Computed values

At the GFN1-xTB (tight binding) level, B1 GeC shows a volume per atom of 10.6 Å3/atom. At the rigid-ion Morse (force field) level, TiSn3O8 [Immm] shows a volume per atom of 11.6 Å3/atom. At the LDA level, Sc3GaO6 [R3] (under 4 GPa pressure) shows a volume per atom of 10.6 Å3/atom. According to MACE-MPA-0 (machine-learned potential), Ni4GeSi [Pmmn] (+0.8% [010] uniaxial strain) has a volume per atom of 11.5 Å3/atom. At the MACE-MPA-0 (machine-learned potential) level, RuNi3Ge2Si2 [Pm] (-2% biaxial strain in the (001) plane) shows a volume per atom of 13.1 Å3/atom. At the PBEsol level, Mg2CdO3 [Immm] shows a volume per atom of 10.7 Å3/atom. According to PET-OMat-S+D3(BJ) (machine-learned potential), WZ InP (biaxially strained by -2% in the (11-20) plane) has a volume per atom of 25.0 Å3/atom. In experiments on unstrained InP (F-43m), the volume is 25.41 Å³/atom (diffraction). According to r2SCAN, MgH2 [Fm-3m] has a volume per atom of 8.7 Å3/atom. Experiment gives MgH2 (P42/mnm) a volume of 10.27 Å³/atom (diffraction). At the PET-MAD-S 1.6 (machine-learned potential) level, Ti2WC2Si [P6_3mc] shows a volume per atom of 11.9 Å3/atom. According to SCAN, TaNb3N4 [Pmm2] has a volume per atom of 10.9 Å3/atom. According to PBEsol, willemite-II Si3N4 [I-43d] (biaxially strained by -4.5% in the (110) plane) has a volume per atom of 9.0 Å3/atom. Experiment gives unstrained Si3N4 (P63/m) a volume of 10.39 Å³/atom (200 K, diffraction). At the r²SCAN+D3(BJ) level, SnGeSSe3 [P3m1] (+2% [1-100] uniaxial strain) shows a volume per atom of 24.0 Å3/atom. At the PBEsol level, CuZn4O5 [Imm2] shows a volume per atom of 11.7 Å3/atom. At the PBEsol level, MnVAsP [P3m1] (at 3 GPa) shows a volume per atom of 13.2 Å3/atom. According to MACE-MPA-0 (machine-learned potential), orthorhombic tridymite (SiO2) [C2221] (+2% biaxial strain in the (001) plane) has a volume per atom of 16.4 Å3/atom. In the lab, unstrained SiO2 (C2221) shows a volume of 15.08 Å³/atom (diffraction). At the PET-OMAD-S (machine-learned potential) level, Nb4VC5 [R-3m] shows a volume per atom of 10.6 Å3/atom. According to BLYP, In3GaNAs3 [R3m] has a volume per atom of 27.2 Å3/atom. According to PBE, NdCrS3 [Pnma] has a volume per atom of 19.0 Å3/atom. At the PBEsol level, Si7C [P-43m] (-1.5% biaxial strain in the (001) plane) shows a volume per atom of 16.9 Å3/atom. At the PBEsol level, BaSe3 [P-42_1m] shows a volume per atom of 26.9 Å3/atom. Experiment gives BaSe3 (P-421m) a volume of 28.15 Å³/atom (diffraction). At the PBE level, HfZrCu2Si4 [P4mm] (biaxially strained by +1% in the (001) plane) shows a volume per atom of 15.6 Å3/atom. According to r2SCAN, SrPbTi2O6 [P4/mmm] has a volume per atom of 12.1 Å3/atom. At the RPBE+D3 level, CdCl2 [R-3m] shows a volume per atom of 26.2 Å3/atom. When it is measured, the volume is 24.94 Å³/atom (diffraction). At the MACE-MPA-0 (machine-learned potential) level, MnFeCo2Ni4 [Pmm2] shows a volume per atom of 11.3 Å3/atom.